- SeS (P1), P1 order with 33% unlike pairs: r2SCAN+D3(BJ) (remark: doubtful: it includes the strain energy of another functional's geometry) energy relative to the C2 order with 100% unlike pairs -17.25 meV/atom
- PdAg2Br4 (P4/mmm, no. 123), lattice fixed to that of K2PdBr4: DFT-PBEsol mean electron mass 0.30 m_e
- Ta5N6 (P63/mcm), +1.6% uniaxial strain along [11-20]: PET-OMat-S (machine-learned potential) volume 11.2 Å³/atom; vs measured: unstrained Ta5N6 (P63/mcm): volume = 10.92 Å³/atom (diffraction)
- ZrAl2CaO6 (R32, no. 155): HSE06@PBE calculated smallest direct gap 5.601 eV
- HFeO2 (C2/c, no. 15): DFT-PBEsol volume 8.6 Å³/atom; vs measured: HFeO2 (Cmc21): volume = 9.32 Å³/atom (diffraction)
- InZr2Hf (Fm-3m, no. 225): DFT-PBE density of states within about 0.2 eV of the Fermi level 1.458 states/eV per atom, mean Fermi velocity 2.278 10⁵ m/s
- rock-salt NaCl: GW (G0W0@PBE) calculated smallest direct gap 7.840 eV; vs measured: band gap = 8.8 eV (single crystal, approximate, from Wannier-Mott exciton series limit)
- MoWCrO9 (P2/m, no. 10): revTPSS density of states within about 0.4 eV of the Fermi level 0.237 states/eV per atom
- Au5Ag3 (I4/mmm, no. 139): SevenNet-l3i5 (machine-learned potential) volume 18.1 Å³/atom
- B6N5As (R32, no. 155): DFT (LDA) hole mass (harmonic mean over directions) 0.442 m_e
- MnVTa2 (P2/m, no. 10), biaxial ε∥ = +1%, (001) plane: vdW-DF-cx density of states within about 0.2 eV of the Fermi level 0.949 states/eV per atom, mean Fermi velocity 3.870 10⁵ m/s, energy relative to the unstrained cell 2.728 meV/atom, mean in-plane stress, positive in tension 3.029 GPa
- SnCd2GeO6 (R3, no. 146), lattice fixed to that of Zn2SnGeO6: DFT-PBE (remark: doubtful: the result may have an error that comes from the set-up or the analysis) mean distance from the Cd site to its first shell of neighbours 2.213 Å
- GeZnSSe (P-6m2), at 1.5 GPa: rev-vdW-DF2 hole mass (harmonic mean over directions) 0.499 m_e
- TaLi7As4 (C2/c, no. 15): DFT-r2SCAN volume 18.5 Å³/atom
- YSeH (P-6m2), +1% biaxial strain in the (0001) plane: DFT (LDA) calculated smallest direct gap 1.703 eV
- BiSbSe2Te, sheet, +1.5% biaxial strain in its plane: DFT (LDA) energy relative to the unstrained cell 3.340 meV/atom, mean in-plane stress, positive in tension 1.209 N/m
- Zr2Hf3N5 (R-3m, no. 166), biaxial ε∥ = -1%, (0001) plane: vdW-DF-C09 density of states within about 0.2 eV of the Fermi level 0.320 states/eV per atom, energy relative to the unstrained cell 3.442 meV/atom, mean in-plane stress, positive in tension -4.847 GPa
- KLaSiS4 (P21/m): vdW-DF-C09 (remark: doubtful) hole mass (harmonic mean over directions) 0.592 m_e
- Pb2Y (P6/mmm, no. 191): BLYP energy of formation -0.18 eV/atom; vs measured: Pb2Y (phase not stated): formation enthalpy = -111.7 kJ/mol (direct isoperibol calorimetry)
- VMnCoS4 (Imma, no. 74): WC net moment 0.93 μB/atom
- Cd2AsBr (P3m1, no. 156), biaxial ε∥ = -0.5%, (0001) plane: DFT-PBEsol strain normal to the (0001) plane 0.424 %
- In2S2Se (Cc, no. 9): PET-MAD-S 1.6 (machine-learned potential) volume 23.4 Å³/atom
- Fe3Mo3ZrGe6 (Cmm2, no. 35): DFT-PBE (remark: not the ground state) volume 15.5 Å³/atom
- cubic diamond (carbon), strained +3.6% in shear between [110] and [001]: DFT-PBEsol static permittivity 5.9; vs measured: unstrained C (Fd-3m): static permittivity = 5.7 (roughly)
- NbTiO4 (Cmmm, no. 65), strained +4.5% in shear between [001] and [010]: DFT-PBEsol mean distance to the nearest neighbour 1.984 Å, shortest distance from Ti to its first shell of neighbours 1.971 Å, longest distance from Ti to its first shell of neighbours 1.992 Å
- AlGaIn2As4 (R3m, no. 160), uniaxially strained by -0.75% along [0001]: SevenNet-0 (machine-learned potential) volume 26.5 Å³/atom
- Al6WTi (P4/mmm, no. 123): WC density of states within about 0.2 eV of the Fermi level 0.355 states/eV per atom
- Mg2Zn3O5 (Imm2), +0.5% biaxial strain in the (010) plane: DFT-PBEsol longest distance from Zn to its first shell of neighbours 1.988 Å, strain normal to the (010) plane -0.454 %
- Rb2FCl (P4/mmm, no. 123): DFT-PBEsol mean electron mass 0.46 m_e
- InScN2 (C2/m, no. 12), strained +2.25% in shear between [001] and [010]: DFT-PBEsol mean distance to the nearest neighbour 2.244 Å, shortest distance from N to its first shell of neighbours 2.214 Å, longest distance from N to its first shell of neighbours 2.345 Å
- Fe3GeS4O (P-6m2, no. 187): DFT-PBE net moment 1.24 μB/atom
- CrBa3N3 (P63/m, no. 176), under an applied pressure of 5 GPa: DFT-PBE density of states within about 0.4 eV of the Fermi level 0.285 states/eV per atom